First-principles data

[rev-vdW-DF2] LaIr3 (space group No. 166): lattice constant a = 5.383 Å, lattice constant c = 26.557 Å [experiment: a = 5.32, c = 26.34 Å (rhombohedral PuNi3 type, hexagonal setting, diffraction)]
[DFT-PBE] TlBiTe2 (space group No. 166): formation energy = -0.3 eV per atom
[vdW-DF-cx] tetragonal LaOCl (space group P4/nmm): volume = 19 Å³ per atom [experiment: volume = 19.46 Å³/atom (diffraction)]
[RPA] cubic Laves phase LuFe2, based on the r2SCAN crystal structure: formation energy = -0.1 eV per atom
[PBE+U] calcite-type FeBO3: formation energy = -2.2 eV per atom
[r2SCANh] Nb2CAs MAX phase (space group No. 194): Debye temperature = 574 K [experiment: Debye temperature = 520 K (211 MAX phase, calorimetric)]
[vdW-DF3-opt2] Bi3(TeO6)(BO3) (space group No. 173): formation energy = -1.6 eV per atom
[r2SCAN0] Na2MnGe2Se6 (space group No. 140): volume = 28 Å³ per atom [experiment: volume = 26.19 Å³/atom (153 K, diffraction)]
[vdW-DF-cx] hcp Tm (space group No. 194): lattice constant a = 3.503 Å, lattice constant c = 5.435 Å [experiment: a = 3.538, c = 5.558 Å (hcp)]
[RPBE, Reuss's bound, as under hydrostatic pressure] CaSnSiO5 (space group No. 15): bulk modulus = 94 GPa
[PBE0] MgGa2S4 (space group C2/c): electronic permittivity = 4.93
[AM05] hcp Os: bulk modulus = 444 GPa [experiment: bulk modulus = 373 GPa (polycrystal, 298 K)]
[BEEF-vdW] orthorhombic PrScO3: volume = 13 Å³ per atom [experiment: volume = 13.01 Å³/atom (298 K, diffraction)]
[RPBE] wolframite-type MnMoO4 (space group No. 13): electronic permittivity = 8.93
[PBE+D3] Li2Pt3B (space group No. 212): formation energy = -0.6 eV per atom
[DFT (r2SCAN)] stibnite Sb2S3 (space group Pnma): longitudinal speed of sound = 2.96 km/s, transverse speed of sound = 1.73 km/s, Debye temperature = 180 K [experiment: Debye temperature = 310 K (orthorhombic)]